Simulation summary

DFT (r2SCAN) gives GdCu2In (Fm-3m) a volume of 18.2 Å^3/atom. Measurements on it find a volume of 18.31 Å³/atom (diffraction).